{"compound": "K2NiF4-type ZnRb2F4", "method": "HSEsol+SOC", "calculated smallest direct gap [eV]": 7.914}
{"compound": "Al2In2P3Sb", "space_group": "R3m", "system": "+2% isotropic strain within the (11-20) plane", "method": "GW (G0W0@r2SCAN)", "calculated smallest direct gap [eV]": 0.977}
{"compound": "Ga4PAs2Sb", "space_group": "P-42m", "method": "LDA", "calculated smallest direct gap [eV]": 0.172}
{"compound": "Ta2O5", "space_group": "Cmmm", "observed": "Ta2O5 (Amm2): band gap = 4.0 eV (powder, diffuse reflectance)", "method": "HSE06", "calculated smallest direct gap [eV]": 4.246}
{"compound": "YbRb2Cl4", "space_group": "I4/mmm", "method": "DD-RSH-CAM+SOC", "calculated smallest direct gap [eV]": 6.615}
{"compound": "Al2InNP2", "space_group": "P3m1", "system": "at a pressure of 4 GPa", "method": "HSE06", "calculated smallest direct gap [eV]": 0.966}
{"compound": "AlGa3In2P6", "space_group": "P-4m2", "system": "at the lattice parameters of In2Ga3AlAs6", "method": "HSE06", "calculated smallest direct gap [eV]": 1.398}
{"compound": "Al2PAs", "space_group": "R3m", "system": "on the lattice of Ga2PAs", "method": "HSE06", "calculated smallest direct gap [eV]": 3.005}
{"compound": "GaAgBe2Se4", "space_group": "I-42m", "method": "M06-2X", "calculated smallest direct gap [eV]": 5.396}
{"compound": "Al3B3P4As2", "space_group": "P3m1", "method": "WC", "calculated smallest direct gap [eV]": 0.745}
{"compound": "InNaGeO4", "space_group": "I-4", "method": "PBEsol", "calculated smallest direct gap [eV]": 2.597}
{"compound": "Mg4SeTe3", "space_group": "I-42m", "system": "-1.6% isotropic strain within the (001) plane", "method": "GW (G0W0@PBE)", "calculated smallest direct gap [eV]": 3.537}
{"compound": "Al5P4Sb", "space_group": "Cm", "system": "on the lattice of Ga5P4Sb", "method": "LDA", "calculated smallest direct gap [eV]": 0.773}
{"compound": "SrBaPBr", "space_group": "R3m", "method": "HSE06", "calculated smallest direct gap [eV]": 2.399}
{"compound": "Sc2LiO3H", "space_group": "Immm", "method": "PBEsol+U", "calculated smallest direct gap [eV]": 2.429}
{"compound": "CdZnSSe", "space_group": "Cm", "system": "at a pressure of 1 GPa", "observed": "Cd0.5Zn0.5S0.5Se0.5 (wurtzite, P63mc): band gap = 2.45 eV (film, 300 K, optical transmission)", "method": "HSE06", "calculated smallest direct gap [eV]": 2.171}